Computed values

(01-12)-oriented SiSF8 surface [R3] by r²SCAN+rVV10 (remark: may be polar) => specific surface energy 0.18 J m⁻²
Mg3B5C [P-6m2], spin-orbit: if heavy by r²SCAN => ω_log (r2SCAN, with any SOC correction) 65.7 meV, clean-limit coherence length (r2SCAN, with any SOC correction) 166 nm, λ × mean-squared phonon energy from r2SCAN (SOC correction included, if any) 2726 meV²
(103)-oriented Zn2Sb3As surface [P41] by r²SCAN (remark: may be polar) => specific surface energy 0.49 J m⁻²
Rh3Ho2Ge [R-3m] by r²SCAN => average volume per atom 17.4 Å^3/atom
Al4CoSi [I4/mcm], spin-orbit: if heavy by r²SCAN with the coupling to phonons => Sommerfeld coefficient γ (r2SCAN, SOC-corrected where applicable) 8.34 mJ/(mol K²)
ZnGeAs2 (zinc germanium arsenide) [P-42c] by r²SCAN+rVV10 => average volume per atom 22.2 Å^3/atom [expt.: ZnGeAs2 (I-42d): volume = 22.40 Å³/atom (diffraction)]
BeY2O4 [Pnma] by r²SCAN => modulus of elasticity in shear 64 GPa, Young modulus 163 GPa
Nb2LaCaO3N3 [Pm] by HSE => theoretical minimum direct energy gap 2.61 eV, theoretical band gap including spin-orbit coupling 2.61 eV, ρ 5.84 g/cm³, formation energy with respect to competing phases 36 meV/atom
Be4MgTe4S [P3m1] by r²SCAN+rVV10 => ΔEf -0.70 eV atom⁻¹
ZnTiO3 (zinc metatitanate) [C2/m] by r²SCAN => ΔEf -2.61 eV atom⁻¹ [expt.: ZnTiO3 (R-3): formation enthalpy = -309.1 kcal/mol, or -2.681 eV/atom (298 K)]
ZnGeO3 (zinc metagermanate) [Pnma] by Boltzmann equation in r²SCAN => r2SCAN BTE coherent share of κ_lat at 300 K 10.66 %, ratio of maximum to minimum directional lattice thermal conductivity at 300 K from the Boltzmann transport equation with the r2SCAN functional 1.06, worst-direction phonon thermal conductivity kph at 300 K (Boltzmann transport, r2SCAN) 6.65 W/(m·K), mean relative phonon linewidth at 300 K (BTE, r2SCAN) 2.43 %, BTE-calculated mean phonon thermal conductivity κph at 300 K using the r²SCAN functional 6.86 W/(m·K), average lattice thermal conductivity at 300 K for a grain size of 20 nm (r2SCAN) 3.5 W/(m·K)
SrB2O4 (strontium metaborate) [P21/c] by r²SCAN => theoretical minimum direct energy gap 5.64 eV